* Sr2H2ClBr in No. 99, uniaxial [100] strain of +1.6%, laterally clamped: HSE06@PBE theoretical Eg^dir 5.082 eV
* HfSnS2Se2, two-dimensional (2D) nanosheet, uniaxial ΔL/L0 = +2% along the in-plane direction orthogonal to a shortest lattice vector: HSE06 theoretical Eg^dir 1.224 eV
* HgMg2S3 in No. 186: HSE06@PBE theoretical Eg^dir 2.028 eV
* FePI in No. 31, -1% uniaxial strain parallel to [010]: GW (G₀W₀@PBE) theoretical Eg^dir 0.876 eV
* beta-TaNO in P21/c: HSE06@PBE theoretical Eg^dir 3.533 eV [observed: smallest direct gap = 2.67 eV (powder, optical)]
* Sr2ZrTiO6 in No. 225: r2SCAN0 theoretical Eg^dir 5.124 eV
* Sc3In2N5 in No. 139: PBE theoretical Eg^dir 0.359 eV
* Y3Sc3InN7 in No. 160: r2SCAN theoretical Eg^dir 1.286 eV
* Al4NPAs2 in No. 8: HSE06@PBE theoretical Eg^dir 0.269 eV
* matlockite PbFCl: LDA theoretical Eg^dir 3.224 eV [observed: band gap = 5.2 eV (single crystal, reflection spectroscopy)]
* Sr2ZrSnO6 in No. 83, (001)-plane biaxial strain: -1%: AM05 theoretical Eg^dir 4.005 eV
* HfTiSe4, two-dimensional (2D) nanosheet, lattice parameters set to HfZrSe4 values: LDA (remark: doubtful: the gap is so narrow that the bands may be crossed or inverted) theoretical Eg^dir 0.099 eV